DFT results

Ca2 Mg1 Te3 (P-3m1) by PBE0-1/3 => calculated minimum direct band gap 4.316 eV
β-tin telluride, +2% [110] uniaxial strain by LDA => cell volume per atom 31 Å^3/atom; vs experimental value: unstrained SnTe (Fm-3m): volume 31.55 Å³/atom (diffraction)
GaAl4As4Sb (Imm2) by GFN1-xTB (tight binding) => cell volume per atom 23 Å^3/atom
alpha-cadmium diphosphide, -0.5% [010] uniaxial strain by r²SCAN => static relative permittivity 11
C5 Mo2 W2 Zr1 (P3m1), lattice fixed to that of TaW₂Mo₂C₅ by r²SCAN => average nearest-neighbor distance ⟨d_NN⟩ 2.180 angstrom, average of the 6 shortest interatomic distances from the Zr site 2.328 angstrom
Cd1 Ge2 O10 Si2 Zn1 (C2) by r2SCAN+D3(BJ) (remark: doubtful: it includes the strain energy of another functional's geometry) => formation energy per atom -2.1 eV per atom
Au1 Ge2 Ni1 Y1 (I-4m2) by LDA (remark: doubtful: it includes the strain energy of another functional's geometry) => formation energy per atom -0.6 eV per atom
PtS (platinum(II) sulfide) (P4₂/mmc), shear strain of +2.25% between the [110] and [001] directions by GFN1-xTB (tight binding) (remark: doubtful: it relaxed to a cell whose proportions differ from the given one's by over 8%; without LO-TO splitting) => maximum zone-center phonon frequency (no LO-TO splitting) 370 1/cm
Ba2YTaO6 (C2/m) by MGGAC => calculated bandgap 4.3 eV; vs experimental value: Ba2YTaO6 (Fm-3m): band gap 4.6 eV (powder, diffuse reflectance)
ZrSn2S2Se4 (C2/m) by r2SCAN+rVV10+SOC => electron band mass 0.85 m₀
Be2 Na1 P2 Rb1 (P4mm) by PET-MAD-S 1.6 (machine-learned potential) (remark: without LO-TO splitting) => maximum zone-center phonon frequency (no LO-TO splitting) 561 1/cm
AgZn4 (C2/m) by HSE06 => formation energy per atom 0.0 eV per atom
SiO₂ (silica) (C222₁), at p = 4 GPa by GGA-PBEsol (remark: without LO-TO splitting) => maximum zone-center phonon frequency (no LO-TO splitting) 1255 1/cm; vs experimental value: SiO2 (rutile (stishovite), P42/mnm) at ambient pressure: highest zone-centre phonon 967 cm⁻¹ (Raman scattering)
Fe1 Li1 S1 Se1 (I2₁2₁2₁) by GGA-PBEsol (remark: not the ground state; doubtful) => lowest ω_opt(Γ) (< 0 if imaginary) 65.42 1/cm
AgAt (F-43m) by LAK => cell volume per atom 41 Å^3/atom
Cu1 La1 S3 Sn1 (P2₁/m), +2% biaxial strain in (001), no Poisson relaxation by r2SCANh => calculated minimum direct band gap 2.348 eV